First-principles data

Cs4NBr in P-43m; PET-OMat-S (machine-learned potential); minimum optical phonon frequency ω_min at the Γ point (imaginary modes negative) 22.51 cm-1
WSeTe in P3m1, -3.6% biaxial strain in the (0001) plane; rev-vdW-DF2; V/N 21.8 Å^3/atom
berlinite (AlPO4) in P3121, +3% uniaxial strain along [11-20], other dimensions held; LDA; m_e* 0.51 m_0
PbH2GeO4 in I-42d; LDA; calculated E_g (direct) 3.955 eV
Ruddlesden-Popper Ba2SnO4 in I4/mmm; PBEsol (remark: without LO-TO splitting); maximum zone-center phonon frequency (no LO-TO splitting) 605 cm-1
CdHgAsI in R3m, +2.25% biaxial strain in the (11-20) plane; PBE; V/N 36.3 Å^3/atom
ordered Cd0.5Zn0.5S in P3m1, -1% uniaxial strain along [0001]; PBEsol; m_e* 0.14 m_0
InGaNAs in P3m1; LDA; formation energy from the elements 0.08 eV atom⁻¹
TiO2 in Fd-3m; PET-OMat-S+D3(BJ) (machine-learned potential); V/N 24.6 Å^3/atom [measured: TiO2 (P42/mnm): volume 10.40 Å³/atom (diffraction)]
ScTaO4 in Pnc2; PBEsol; minimum optical phonon frequency ω_min at the Γ point (imaginary modes negative) 132.9 cm-1
C14 ScFe2, spins ferromagnetic; WC; magnetic moment 0.75 μB per atom [measured: ScFe2 (P63/mmc): net moment 0.967 μB/atom (at 4.2 K, by magnetometry)]
HgCd3S2Se2 in P3m1, +2% biaxial strain in the (0001) plane; Stillinger-Weber (force field); E_strain 7.629 meV/atom; average in-plane stress (σ_xx + σ_yy)/2 (tensile > 0) 2.271 GPa
cubic perovskite CsCdF3 in Pm-3m; PET-MAD-S 1.6+D3(BJ) (machine-learned potential); V/N 17.7 Å^3/atom
ordered Sc0.5In0.5N in P-3m1, +1.2% uniaxial strain along [0001]; PBE; calculated band-gap energy 0.66 eV
Mg2Mn2N in P4/mmm; TPSS; D(E) averaged from about 0.4 eV below to about 0.4 eV above E_F 0.558 states/eV per atom; largest local spin magnetic moment μ_spin 3.765 Bohr magnetons
Heusler Ni2MnGe in Fm-3m, at 3 GPa; r2SCAN; D(E) averaged from about 0.2 eV below to about 0.2 eV above E_F 0.530 states/eV per atom; ⟨v_F⟩ 5.062 10⁵ m/s; spin polarization near E_F -22.37 %; largest local spin magnetic moment μ_spin 3.640 Bohr magnetons